trigonal TiSi2C3 [P3m1, trigonal] | DFT (r2SCAN) (remark: without LO-TO splitting) | highest zone-center phonon: 834 cm⁻¹
trigonal InSiCN [P3m1, trigonal] | DFT (LDA) (remark: without LO-TO splitting) | highest zone-center phonon: 819 cm⁻¹
rhombohedral Mg2CdZnSe4 [R3m, rhombohedral], constrained to the Mg2CdZnS4 lattice | DFT (r2SCAN) (remark: without LO-TO splitting) | highest zone-center phonon: 385 cm⁻¹
CaF2 [Fm-3m], -2% uniaxial strain along [110] | DFT-PBEsol (remark: without LO-TO splitting) | highest zone-center phonon: 327 cm⁻¹; vs measured: unstrained CaF2 (fluorite, Fm-3m): highest zone-centre phonon = 323 cm⁻¹ (single crystal, 300 K, Raman spectroscopy)
trigonal NaAgPtBr6 [P312, trigonal] | hybrid DFT (HSE06) (remark: without LO-TO splitting) | highest zone-center phonon: 230 cm⁻¹
cubic Au3TaTe4 [P-43m, cubic] | PET-OMat-S (machine-learned potential) (remark: without LO-TO splitting) | highest zone-center phonon: 183 cm⁻¹
hexagonal HfSi2 [P6_222, hexagonal], constrained to the VSi2 lattice | DFT-PBEsol (remark: without LO-TO splitting) | highest zone-center phonon: 485 cm⁻¹
trigonal ordered ZnSe0.25Te0.75 [P3m1, trigonal] | hybrid DFT (HSE06) (remark: without LO-TO splitting) | highest zone-center phonon: 219 cm⁻¹
orthorhombic YSc2AlN4 [Cmmm, orthorhombic] | PET-OMat-S (machine-learned potential) (remark: without LO-TO splitting) | highest zone-center phonon: 625 cm⁻¹
tetragonal ScAsSe [I4/mmm, tetragonal] | DFT-PBEsol (remark: without LO-TO splitting) | highest zone-center phonon: 226 cm⁻¹
monoclinic Al3GaS4Se2 [Cm, monoclinic] | DFT-PBEsol (remark: without LO-TO splitting) | highest zone-center phonon: 485 cm⁻¹
tetragonal Mn2CoZn [P4mm, tetragonal], (100)-plane biaxial strain: -1.5% | DFT-PBEsol (remark: doubtful; without LO-TO splitting) | highest zone-center phonon: 275 cm⁻¹